r2SCAN gives thallium copper rhodium chloride (Tl2CuRhCl6) (space group I4/m) a volume per atom of 23 Å^3/atom.

r2SCAN gives B1 Br1 N2 Sr2 (space group R-3m) a volume per atom of 22 Å^3/atom.

r2SCAN+rVV10 gives cubic CaSiO3 perovskite (space group Pm-3m) a volume per atom of 9 Å^3/atom. When CaSiO3 (P-1) is measured, the volume is 12.18 Å³/atom (diffraction).

optB86b-vdW gives As1 I2 Y2 (space group R-3m) a volume per atom of 31 Å^3/atom.

r2SCAN+rVV10 gives PbGd2I2 (space group P-3m1) a volume per atom of 36 Å^3/atom.

r2SCAN predicts that ThCu2Sn intermetallic (space group P6_3/mmc) has a volume per atom of 20 Å^3/atom.

HSE06+D3 predicts that mercuric chloride (space group P-3m1) has a volume per atom of 25 Å^3/atom. In experiments on HgCl2 (Pnma), the volume is 27.37 Å³/atom (diffraction).

r2SCAN gives copper aluminum germanide (CuAlGe) (space group R-3m) a volume per atom of 16 Å^3/atom.

r2SCAN+rVV10 predicts that Ca3 H2 La8 N9 (space group R3m) has a volume per atom of 18 Å^3/atom.

r2SCAN gives Rb2Sn2O3 (space group Cmcm) a volume per atom of 23 Å^3/atom. Measurements on Rb2Sn2O3 (R-3m) find a volume of 23.07 Å³/atom (diffraction).

r2SCAN+rVV10 predicts that GdFeO3-type barium zirconium sulfide has a volume per atom of 24 Å^3/atom.

r2SCAN+rVV10 gives barium strontium tin oxide (BaSrSnO4) (space group I4mm) a volume per atom of 15 Å^3/atom.

r2SCAN gives Br1 I1 Mg1 (space group P-3m1) a volume per atom of 32 Å^3/atom.

r2SCAN+rVV10 predicts that Heusler Au2ZrIn (space group Fm-3m) has a volume per atom of 19 Å^3/atom. When Au2ZrIn (Fm-3m) is measured, the volume is 19.05 Å³/atom (diffraction).

r2SCAN gives MgCo2SiC (space group Cmcm) a volume per atom of 12 Å^3/atom.

HSE06 predicts that Na5Lu6AuS12 (space group C2) has a volume per atom of 22 Å^3/atom.